Simulation summary

ordered Ta0.5Nb0.5S0.25Se1.75 [Cm], atomically thin sheet, 2 ML | PBE+D3(BJ) | density of states within about 0.2 eV of the Fermi energy: 0.563 states/eV per atom
hcp ruthenium [P6_3/mmc] | LDA | density of states within about 0.2 eV of the Fermi energy: 0.804 states/eV per atom | mean Fermi velocity ⟨vF⟩: 6.733 10⁵ m/s
brookite (titanium dioxide), (010) surface plane, 13.9-Å-thick slab | optB88-vdW | electron affinity: 5.56 eV; vs lab value: TiO2 (rutile, P42/mnm): electron affinity = 4 eV (single crystal, vacuum-reduced n-type, derived using Au work function 4.9 eV, Au Schottky barrier height)
Sc2InN3 [I4/mmm], (110) surface, 9.2 Å film | PBE | mean nearest-neighbour (NN) spacing: 2.215 angstrom | film thickness measured between the outermost atomic centers: 6.989 angstrom | min. internuclear distance: 2.165 angstrom
(10-10) wurtzite cadmium sulfide surface, 10.9-Å-thick slab | PBE | surface energy per unit area: 0.32 J/m²
(100) silicon surface [C2/m], 10.4-Å-thick slab passivated with hydrogen | r2SCAN | calculated lowest direct bandgap: 1.399 eV; vs lab value: bulk Si (Fd-3m): smallest direct gap = 3.5 eV (298 K, at zone centre)
tetragonal spinel manganese(II,III) oxide, Zn on the Mn site (ZnMn) (site 1 of 2), Zn doping level: 16.7% | TASK (remark: not the ground state) | total spin moment ms of the cell: 21 μ_B | maximum local spin moment: 4.434 μ_B
(11-20) ordered Cd0.5Hg0.5Te surface [R3m], 7.0-Å-thick slab | r2SCAN | ionization potential (IP): 5.28 eV
ordered NaBiS1.5Te0.5 [Cm] | LDA (remark: doubtful: it includes the strain energy of another functional's geometry) | heat of formation: -0.71 eV/atom
(110) BeNi surface [Pm-3m], 7.3-Å-thick slab | r2SCAN | surface energy per unit area: 2.57 J/m²
(0001) alpha-quartz germanium dioxide surface [P3_121], 5.7-Å-thick slab | PBEsol | ionization potential (IP): 8.15 eV
InGa2Al3P6 [Cm] | PBEsol | static k value: 11.7
cesium hexafluorogermanate [Fm-3m] | PBE+D3(BJ) | cell volume per atom: 20.9 Å^3/atom; vs lab value: volume = 20.18 Å³/atom (diffraction)
GeHfSiO6 [P2] | HSEsol | calculated bandgap energy: 6.18 eV
Si3Ge5 [P-43m] | Tersoff (force field) | VRH shear modulus G: 57.20 GPa | polycrystalline Young's modulus (Hill): 139.7 GPa | alloy formation energy referenced to the Fd-3m phases of silicon and germanium: 7.829 meV atom⁻¹ | Poisson's ratio (Voigt–Reuss–Hill average): 0.221 | Vickers hardness (empirical model): 8.637 GPa | longitudinal wave speed cL in a polycrystal: 6.097 km s⁻¹
stishovite (silica) [P4_2/mnm], (110) surface plane, 8.9-Å-thick slab | LDA (remark: doubtful: it includes the strain energy of another functional's geometry) | surface energy per unit area: 1.71 J/m²; vs lab value: SiO2 (phase not stated): mean surface energy = 0.307 J/m² (silica)
Zr2CN [R-3m], Mo substituting for Zr, 1 in 14 | PBEsol | lattice parameter a: 3.247 angstrom | lattice parameter c: 15.94 angstrom | average distance from the impurity site to the 6 nearest atoms: 2.279 angstrom | volumetric strain based on volume per atom: -1.370 %
face-centered cubic nickel | WC | density of states within about 0.2 eV of the Fermi energy: 1.614 states/eV per atom | mean Fermi velocity ⟨vF⟩: 2.904 10⁵ m/s | spin polarisation in the vicinity of the Fermi level: -78.56 % | maximum local spin moment: 0.645 μ_B; vs lab value: ordered moment = 0.62 μB (for Ni, neutron scattering)
alpha-PbO2-type SnO2 [Pbcn], (001) surface, 7.9 Å film | r2SCAN (remark: doubtful: it includes the strain energy of another functional's geometry) | surface energy per unit area: 1.76 J/m²
(11-20) ordered AlP0.5Sb0.5 surface [P3m1], 8.2-Å-thick slab | PBEsol | surface energy per unit area: 0.54 J/m²
(100) TiGeO4 surface [Cmmm], 9.6-Å-thick slab | PBEsol | electron affinity: 6.36 eV
ZrTiMoN3 [Pm] | MACE-MPA-0 (machine-learned potential) | heat of formation: -1.24 eV/atom
ordered Zr0.5Hf0.5O2 [I-4m2] | MACE-MPA-0 (machine-learned potential) | heat of formation: -3.62 eV/atom
(10-10) thallium bismuth telluride surface [R-3m], 4.0-Å-thick slab | RPBE (remark: doubtful: it includes the strain energy of another functional's geometry) | surface energy per unit area: 0.26 J/m²